First-principles data

* HfGeSi2O8 in I-4m2: PBE calculated density 5.806 g/cm^3, average nearest-neighbour interatomic distance 1.707 angstrom, lattice parameter a 6.425 angstrom, cell length c 6.031 angstrom, ⟨dNN⟩ (Ge site, 8-fold coordination) 2.133 angstrom
* NaPb3 in Pm-3m: PBEsol lowest zone-centre optic mode frequency (negative when imaginary) 51.77 cm⁻¹
* Ba3HfSn2O9 (barium hafnium tin oxide) in P4/mmm, -0.5% uniaxial strain along [110]: PBEsol calculated lowest direct band-gap energy E_dir 1.856 eV
* YAlBN3 in P3m1: r2SCAN0 calculated band-gap energy 3.7 eV
* ordered Ga2S1.5Se1.5 in P2/m: WC (remark: doubtful) N(E) within ~0.2 eV of EF 0.203 states/eV per atom
* Cd7S2Se5 in Immm: PBE calculated density 6.452 g/cm^3, average nearest-neighbour interatomic distance 2.804 angstrom, lattice parameter a 4.006 angstrom, lattice constant b 5.687 angstrom, cell length c 28.15 angstrom, ⟨dNN⟩ (Cd site, 6-fold coordination) 2.841 angstrom
* D023-ZrGa3: TPSS N(E) within ~0.2 eV of EF 0.237 states/eV per atom
* lead zirconate titanate 50/50 in P4mm: PBEsol volume per atom 13 Å³ per atom
* PdSe2O5 in C2/c, +4.5% shear strain between [001] and [010]: rev-vdW-DF2 calculated lowest direct band-gap energy E_dir 0.775 eV
* ordered Cd0.5Zn0.5O in R3m, -0.5% biaxial strain in the (11-20) plane: PBE calculated band-gap energy 0.0 eV
* TiRh intermetallic in R-3m: PBEsol N(E) within ~0.2 eV of EF 0.979 states/eV per atom, ⟨vF⟩ 4.299 10⁵ m/s, total energy with respect to the P-6m2 structure -23.13 meV atom⁻¹
* ordered Mg0.5Zn0.5O in R-3m, -1.2% uniaxial strain along [0001]: PBE (remark: doubtful) hole effective mass (harmonic mean over directions) 1.116 m_0
* W2Co2CuAl3 intermetallic in Pmmm: PBE N(E) within ~0.2 eV of EF 0.780 states/eV per atom
* GaInAsBi in Pmm2: BLYP calculated band-gap energy 0.0 eV
* Sr2HfZrO6 in I4/m: HSE06@PBE calculated band-gap energy 5.7 eV
* 3C-carborundum in F-43m: PBE volume per atom 11 Å³ per atom [expt.: volume = 10.35 Å³/atom (diffraction)]
* SnGeSi6O16 in C2, +2% biaxial strain in the (010) plane: PET-OMat-S (machine-learned potential) volume per atom 17 Å³ per atom
* ordered Sn0.5Si0.5O2 in I4_1/a: GW (G0W0@PBE) calculated lowest direct band-gap energy E_dir 3.770 eV
* TiVO4 (titanium vanadium oxide) in Pc: PET-OMat-S (machine-learned potential) lowest zone-centre optic mode frequency (negative when imaginary) 43.18 cm⁻¹
* GeSi5C5Sn in R3: PBEsol hole effective mass (harmonic mean over directions) 0.607 m_0
* Hf2V3N5 in R-3m: PBEsol calculated density 10.01 g/cm^3, average nearest-neighbour interatomic distance 2.115 angstrom, lattice parameter a 3.031 angstrom, cell length c 36.29 angstrom, ⟨dNN⟩ (V site, 6-fold coordination) 2.079 angstrom
* ordered Ta0.5Nb0.5P in Pmm2, +1.6% uniaxial strain along [010], other dimensions held: PBE average nearest-neighbour interatomic distance 2.559 angstrom, shortest Ta–neighbor distance in the first coordination shell 2.558 angstrom, distance from Ta to its farthest first-shell neighbor 2.562 angstrom
* Ta4MoWCo2 intermetallic in P4/mmm, +2.25% biaxial strain in the (110) plane: PBE strain perpendicular to the (110) plane -1.869 %
* CdZn3O4 in Amm2, +4.5% biaxial strain in the (001) plane: PBE (remark: without LO-TO splitting) top zone-centre optical mode 495 cm⁻¹
* tin(IV) oxide in P4_2/nmc: PBEsol+SOC lowest zone-centre optic mode frequency (negative when imaginary) -36.12 cm⁻¹
* ruthenium monosilicide in P2_13, on the lattice of FeSi: GW (G0W0@PBE) (remark: doubtful: the step to a band edge, which was taken from another method's bands, may not hold here) calculated band-gap energy 0.2 eV
* SnGe2SiO8 in Immm, +4.5% uniaxial strain along [001], other dimensions held: PBEsol average nearest-neighbour interatomic distance 1.859 angstrom, shortest Si–neighbor distance in the first coordination shell 1.757 angstrom, distance from Si to its farthest first-shell neighbor 2.091 angstrom
* strontium gallium tantalate in P4/mcc: r²SCAN (remark: doubtful: it includes the strain energy of another functional's geometry) total energy with respect to the I4/m-ordered phase 32.33 meV atom⁻¹
* filled skutterudite LaFe4P12, +1% biaxial strain in the (001) plane: PBE (remark: doubtful) N(E) within ~0.4 eV of EF 0.297 states/eV per atom
* ordered ZnS0.5Se0.5 in P6_3mc: PBEsol volume per atom 21 Å³ per atom
* ReMoO6 (rhenium molybdenum oxide) in P4mm: r²SCAN (remark: without LO-TO splitting) top zone-centre optical mode 947 cm⁻¹
* CaPbZr2O6 (calcium lead zirconium oxide) in P4/mmm: PBEsol (remark: doubtful) me* 0.69 m_0